K3NS2O6·H2O (P-1): theory against experiment

### Volume
| source | value | notes |
|---|---|---|
| lab | 14.07 Å³/atom | diffraction |
| r2SCAN | 13.91 Å³/atom | calculated |